| Crystal | Symmetry | System | Functional | Remark | Result | experiment |
|---|---|---|---|---|---|---|
| 6H-A Ba3NiO9Sb2 | - | - | DFT (r2SCAN) | - | volume per atom 14.2 A^3/atom | Ba3NiO9Sb2 (P63mc): volume 14.15 Å³/atom (diffraction) |
| Ag3Hf2F14 | C2/m | - | DFT (r2SCAN) | - | volume per atom 15.0 A^3/atom | volume 14.76 Å³/atom (diffraction) |
| RaSrNBr | R-3m | - | r2SCAN+rVV10 | - | rigidity modulus 24 GPa; Young's modulus of elasticity 62 GPa | - |
| BaBr3Cs | R3c | - | AFQMC on cohesion (with the RPA's size correction) | - | cohesive energy from auxiliary-field quantum Monte Carlo 3.697 eV per atom; correlation share of E_coh 23 % | - |
| RbGe3As3 | Pnma | - | DFT (r2SCAN) | - | bulk elastic modulus 15 GPa | - |
| monoclinic gadolinium molybdate | - | - | r2SCAN+U | the magnetic order is undecided | largest local moment 6.88 Bohr magnetons; μ_0M_s 0.70 T | - |
| B2Ni2Th | C2/c | no spin | DFT (r2SCAN) | - | theoretical density 9.59 g/cm^3; cohesion energy 6.05 eV per atom; electronic density of states at the Fermi level N(E_F) 0.516 per eV per atom | - |
| (01-18) CdMnTe2 surface | R3m | - | r2SCAN+rVV10 | - | surface energy σ 0.44 J m⁻² | - |
| anti-Ruddlesden-Popper Sr4Sb2O | I4/mmm | - | hybrid DFT (HSE06) | - | calculated band gap 1.56 eV | - |
| trinickel phosphide (Ni3P) | Pm-3m | - | DFT (r2SCAN) | - | bulk elastic modulus 205 GPa | Ni3P (I-4): bulk modulus 195 GPa (295 K, synchrotron XRD in a diamond anvil cell with neon) |
| tricadmium silicate (Cd3SiO5) | P4/nmm | - | a fit to the RPA's screening (on r2SCAN's bands) | - | inverse screening length μ 1.40 Å⁻¹ | - |
| (010) InPO4·H2O surface | P-1 | - | r2SCAN+rVV10 | - | surface energy σ 0.61 J m⁻² | - |